Calculated properties

At the SCAN0 level, SnSc2MgO6 (space group P-3m1) shows a calculated minimum direct band gap of 2.965 eV and a median of the energy distribution of optical transitions of 10.39 eV. At the GFN1-xTB (tight binding) level, NiRu7 (space group P-6m2) (-0.5% biaxial strain in the (10-10) plane) shows a volume per atom of 13.8 Å³/atom. According to PET-OMAD-S (machine-learned potential), Nb4Ga3 (space group P6/mmm) has a lowest Γ-point phonon frequency excluding acoustic modes (imaginary reported as negative) of 101.5 cm-1. According to MACE-MPA-0 (machine-learned potential), PtCoW2Si2 (space group R-3m) (remark: doubtful: it relaxed to a cell whose proportions differ from the given one's by over 8%) has a bulk modulus B of 188 GPa. According to rVV10, C30H15IN9 (space group P1) has a maximum first-shell I–neighbour separation r_max of 2.112 Å. According to r²SCAN, CoPtNi2Si5 (space group Imm2) (+3% biaxial strain in the (001) plane) has an electronic DOS in a window of about ±0.2 eV centered on the Fermi energy of 0.379 states/eV per atom, a strain energy of 12.32 meV per atom and a mean in-plane stress (negative in compression) of 5.003 GPa. In experiments on Cr5S6 (P-31c), the volume is 16.21 Å³/atom (diffraction). At the r²SCAN level, murchisite (Cr5S6) (space group P-31c) (remark: not the ground state) shows a volume per atom of 17.1 Å³/atom. At the GGA-PBEsol level, Co4Fe3Si (space group P4/mmm) shows a net spin moment of 1.70 μ_B/atom. At the HSE level, In4NAs3 (space group Pmm2) ((001) in-plane biaxial strain of +1.5%, no out-of-plane cell relaxation) shows an electronic DOS in a window of about ±0.2 eV centered on the Fermi energy of 0.015 states/eV per atom. At the r²SCAN+rVV10 level, Ta2Nb2Cr6CoNi (space group P2/m) shows a ΔH_f of 0.07 eV atom⁻¹. In experiments on C5H9NO3S (P1) at ambient pressure, the highest zone-centre phonon is 3390 cm⁻¹ (FTIR). At the r²SCAN+D3(BJ) level, C5H9NO3S (space group P1) (at 3 GPa) (remark: without LO-TO splitting) shows a highest phonon wavenumber at q = 0 (without LO–TO splitting) of 3454 cm-1. According to HSE, W2CrTe4Se2 (space group P3m1) (spins alternating (0001) planes) has a maximum local spin moment of 3.155 μ_B.